Calculated properties

Task: estimate the PBEsol result for AlC2N in Pmm2.
Answer: lowest optical phonon at the zone centre (negative if imaginary) -716.1 cm⁻¹

Task: estimate the PBEsol result for 15R-SiC (biaxially strained by +1.2% in the (0001) plane).
Answer: lowest optical phonon at the zone centre (negative if imaginary) 161.6 cm⁻¹, mean electronic relative permittivity 7.255, long-wavelength refractive index (mean over directions) 2.694 and birefringence (extraordinary less ordinary index) 0.031
As measured, SiC (15-layer polytype, R3m) has a size of the birefringence of 0.0474 (doped, at 584 nm, interference fringes in a prism). As measured, unstrained SiC (15R, R3m) has an electronic permittivity of 6.52 (in the basal plane, 300 K) and a refractive index of 2.69 (at 589.5 nm, along c, 300 K).

Q: What does PET-OMat-S (machine-learned potential) give for WMoCo6 in P4/mmm?
A: The lowest optical phonon at the zone centre (negative if imaginary) is 130.6 cm⁻¹.

Q: What does Stillinger-Weber (force field) give for CdZnSe2 in P3m1 (under 4 GPa pressure)?
A: The lowest optical phonon at the zone centre (negative if imaginary) is 80.84 cm⁻¹.